{"formula": "MoFeB", "sg": "Fmmm", "case": "+2% biaxial strain in the (001) plane", "xc": "GGA-PBE", "magnetic moment [μB per atom]": 0.00}
{"formula": "PbSnO2", "case": "sheet, +2% uniaxial strain in its plane, at right angles to a shortest lattice vector, other dimensions held", "xc": "optB88-vdW", "effective mass of electrons [mₑ]": 0.52}
{"formula": "ordered WS1.5Se0.5", "sg": "P3m1", "case": "biaxially strained by -2.4% in the (0001) plane", "xc": "PBE+D3(BJ)", "strain perpendicular to the (0001) plane [%]": 0.827}
{"formula": "CdPtH6", "sg": "R-3", "case": "at 1.5 GPa", "xc": "GGA-PBEsol", "a [angstrom]": 4.474, "c [angstrom]": 11.87, "ρ [g/cm^3]": 7.593, "mean NN distance [angstrom]": 1.692, "shortest center-to-vertex distance in the Cd coordination polyhedron [angstrom]": 2.045, "maximum distance from Cd to its first-shell neighbors [angstrom]": 2.045}
{"formula": "ordered Hf0.5Ti0.5SiC2", "sg": "P3m1", "case": "biaxially strained by -1.5% in the (0001) plane", "xc": "GGA-PBE", "cell volume per atom [Å³/atom]": 12.3}
{"formula": "Ga3PAs2", "sg": "P3m1", "xc": "PBE+D3(BJ)", "remark": "doubtful: it includes the strain energy of another functional's geometry", "formation energy from the elements [eV per atom]": -0.32}
{"formula": "ordered ScAl0.5Ga0.5P2", "sg": "P3m1", "xc": "MACE-MPA-0 (machine-learned potential)", "remark": "without LO-TO splitting", "highest phonon wavenumber at q = 0 (without LO–TO splitting) [cm^-1]": 389}
{"formula": "FeCl2", "sg": "C2/m", "case": "biaxially strained by -1.5% in the (001) plane", "xc": "rev-vdW-DF2", "remark": "not the ground state", "cell volume per atom [Å³/atom]": 20.2, "experiment": "unstrained FeCl2 (R-3m): volume = 21.91 Å³/atom (diffraction)"}
{"formula": "CdSb2TiS6", "sg": "R3", "xc": "r²SCAN", "calculated band gap Eg [eV]": 0.95}
{"formula": "ordered Sn1.5Ge0.5SiN4", "sg": "Pm", "xc": "MACE-MPA-0 (machine-learned potential)", "lowest zone-center optical phonon frequency (negative if imaginary) [cm^-1]": 76.19}
{"formula": "InBN2", "sg": "R3m", "case": "at 4 GPa", "xc": "PET-OMat-S (machine-learned potential)", "cell volume per atom [Å³/atom]": 10.5}
{"formula": "ordered Ge0.7Si0.3", "sg": "R3m", "xc": "r²SCAN", "remark": "doubtful: it includes the strain energy of another functional's geometry", "formation energy from the elements [eV per atom]": 0.01}
{"formula": "NaLiTa2O6", "sg": "R3", "case": "-0.75% uniaxial strain along [0001]", "xc": "GGA-PBE", "energy difference ΔE with respect to the unstrained lattice [meV atom⁻¹]": 0.450, "axial stress under uniaxial loading (tensile positive) [GPa]": -1.434}
{"formula": "Zr4PtZn", "sg": "C2/m", "xc": "GGA-PBEsol", "cell volume per atom [Å³/atom]": 19.6}
{"formula": "BaPSe3", "sg": "P21/c", "case": "+1.6% axial strain in the [001] direction", "xc": "HSE06@PBE", "calculated band gap Eg [eV]": 3.07}
{"formula": "ordered In0.5Ga0.5S", "sg": "P-6m2", "case": "at a pressure of 1.5 GPa", "xc": "r2SCAN+D3(BJ)-ATM", "calculated lowest direct bandgap [eV]": 1.556}
{"formula": "Co5Cu3", "sg": "P-6m2", "xc": "GGA-PBE", "ρ [g/cm^3]": 8.940, "mean NN distance [angstrom]": 2.478, "a [angstrom]": 2.510, "c [angstrom]": 16.52, "mean distance between the copper site and the 12 closest atoms [angstrom]": 2.545}
{"formula": "ordered Sn0.5Si0.25Ge0.25Se2", "case": "two-dimensional structure, under an in-plane biaxial strain of +1.2%", "xc": "PW91", "energy difference ΔE with respect to the unstrained lattice [meV atom⁻¹]": 2.839, "mean normal membrane stress (tension positive) [N/m]": 0.994}
{"formula": "ZnSc2PbO6", "sg": "P-6m2", "xc": "LDA", "remark": "doubtful: it includes the strain energy of another functional's geometry", "formation energy from the elements [eV per atom]": -2.45}
{"formula": "AlPb2BiO6", "sg": "Fm-3m", "xc": "LAK", "remark": "doubtful: the gap is so narrow that the bands may be inverted", "effective mass of electrons [mₑ]": 0.21}
{"formula": "erniggliite (Tl2As2SnS6)", "case": "biaxially strained by -1.2% in the (0001) plane", "xc": "LDA", "effective mass of electrons [mₑ]": 0.40}
{"formula": "AuSn8Sb", "sg": "C222", "case": "at a pressure of 8 GPa", "xc": "PW91", "calculated band gap Eg [eV]": 0.00}
{"formula": "Co6TiSiGe5", "sg": "P6mm", "case": "at a pressure of 5 GPa", "xc": "LDA", "magnetic moment [μB per atom]": 0.00}
{"formula": "Mg2CrSeO8", "sg": "Amm2", "xc": "GGA-PBE", "remark": "doubtful", "hole effective mass mh* harmonically averaged over directions [mₑ]": 2.133}
{"formula": "ordered NiGe0.25Si0.75", "sg": "R3", "xc": "GGA-PBE", "a [angstrom]": 6.439, "c [angstrom]": 8.019, "ρ [g/cm^3]": 6.775, "mean NN distance [angstrom]": 2.388}
{"formula": "rhombohedral LaGaO3", "sg": "R-3c", "case": "input structure in space group R3c", "xc": "GGA-PBE", "formation energy from the elements [eV per atom]": -2.68}
{"formula": "YGaN2", "sg": "P3m1", "xc": "LDA", "elastic stiffness constant C33 [GPa]": 187.8, "elastic stiffness constant C44 [GPa]": 31.55, "Poisson's ratio (Voigt–Reuss–Hill average)": 0.370, "polycrystalline P-wave velocity [km s⁻¹]": 5.925, "transverse sound velocity vt of the polycrystalline aggregate [km s⁻¹]": 2.687, "Debye temperature (elastic) [K]": 371.6}
{"formula": "ScTaO4", "sg": "P-4m2", "case": "on the lattice of YTaO4", "xc": "GGA-PBE", "calculated lowest direct bandgap [eV]": 2.736}
{"formula": "B2NP", "sg": "R3m", "case": "biaxially strained by +1% in the (0001) plane", "xc": "GGA-PBE", "cell volume per atom [Å³/atom]": 9.0}
{"formula": "GeSb2Te4", "sg": "R-3m", "case": "biaxially strained by +2.4% in the (0001) plane", "xc": "PET-OMat-S (machine-learned potential)", "energy difference ΔE with respect to the unstrained lattice [meV atom⁻¹]": 4.000, "direction-averaged in-plane stress σip (positive for tension) [GPa]": 0.918}
{"formula": "ReMo3S4Se4", "sg": "Pm", "xc": "revTPSS", "remark": "doubtful: it includes the strain energy of another functional's geometry", "formation energy from the elements [eV per atom]": -0.64}
{"formula": "MnBr2", "case": "two-dimensional structure", "xc": "HSE", "magnetic moment [μB per atom]": 1.67}